DFT results

| crystal | symmetry | method | volume per atom [Å3/atom] | experimental value |
|---|---|---|---|---|
| C54 TiSi2 | Fddd | r²SCAN+D3 | 13.7 | volume = 14.14 Å³/atom (diffraction) |
| LaAgSb2 | P4/nmm | HSEsol | 25.7 | - |
| D024 TiNi3 | - | RPBE | 12.1 | volume = 11.67 Å³/atom (diffraction) |
| TiRh3 | Pm-3m | LAK | 14.6 | volume = 13.96 Å³/atom (diffraction) |
| BaV6O11 | P63/mmc | AM05 | 10.3 | - |
| Ag2PdO2 | Immm | PBEsol | 13.3 | volume = 13.56 Å³/atom (diffraction) |
| Li2WO4 | R-3 | B3LYP | 13.9 | volume = 13.61 Å³/atom (diffraction) |
| magnesium aluminum oxide spinel | - | AM05 | 9.5 | volume = 9.42 Å³/atom (diffraction) |
| lawsonite (CaAl2Si2O7(OH)2·H2O) | Cmcm | revTPSS | 9.0 | volume = 8.90 Å³/atom (diffraction) |
| bixbyite indium sesquioxide | - | PBE0 | 13.0 | volume = 12.94 Å³/atom (diffraction) |
| perovskite barium zirconium sulfide | Pnma | r2SCAN | 25.3 | - |
| AlB2-type magnesium diboride | - | r2SCAN | 9.5 | volume = 9.68 Å³/atom (diffraction) |
| wurtzite zinc(II) sulfide | P63mc | HSE06+D3 | 19.2 | volume = 19.81 Å³/atom (diffraction) |
| A15 Nb3Pb | - | optB88-vdW | 19.3 | volume = 18.96 Å³/atom (diffraction) |
| scheelite-type barium molybdate | I41/a | PBE+U | 17.3 | volume = 16.67 Å³/atom (298 K, diffraction) |
| CoP2 | P21/c | PBE0 | 12.6 | - |
| tetragonal lanthanum oxychloride | P4/nmm | r²SCAN+D3 | 19.4 | volume = 19.47 Å³/atom (293 K, diffraction) |
| triiron aluminide | Fm-3m | PBE | 11.8 | - |
| corundum-type V2O3 | R-3c | PBE | 9.9 | volume = 9.86 Å³/atom (diffraction) |
| iridium diselenide | Pnma | r²SCAN+D3 | 19.5 | volume = 19.35 Å³/atom (diffraction) |
| CsCl-type nickel monoaluminide | - | r²SCANh | 11.6 | volume = 11.96 Å³/atom (diffraction) |
| hcp holmium | - | OFR2 | 30.6 | volume = 31.12 Å³/atom (diffraction) |
| farringtonite tribasic magnesium phosphate | P21/c | vdW-DF-cx | 12.4 | volume = 10.99 Å³/atom (diffraction) |
| SrGeO3 | Pm-3m | r²SCAN+D3 | 10.9 | SrGeO3 (C2/c): volume = 15.91 Å³/atom (293 K, diffraction) |
| Ba2Cu3O4Cl2 | I4/mmm | BLYP | 21.3 | volume = 19.10 Å³/atom (diffraction) |
| (NH4)6Sb4(SO4)3F12 | P3 | r²SCAN+D4 | 10.1 | - |
| Ba2YInSe5 | Cmc21 | HSE06 | 30.4 | volume = 29.37 Å³/atom (153 K, diffraction) |
| Cr3Si | Pm-3n | PET-OMat (a learned potential that was trained on PBE), at its own relaxed structure and not DFT's | 11.5 | volume = 11.81 Å³/atom (diffraction) |
| cobalt monoboride | Pnma | vdW-DF2 | 8.2 | volume = 7.86 Å³/atom (diffraction) |
| HgSO4 | Pmn21 | PBE+D3 | 13.2 | volume = 12.65 Å³/atom (diffraction) |
| cubic Laves phase LaIr2 | - | PBEsol | 18.6 | volume = 18.92 Å³/atom (diffraction) |
| NdAlO3 | R-3c | B3LYP | 10.8 | volume = 10.69 Å³/atom (diffraction) |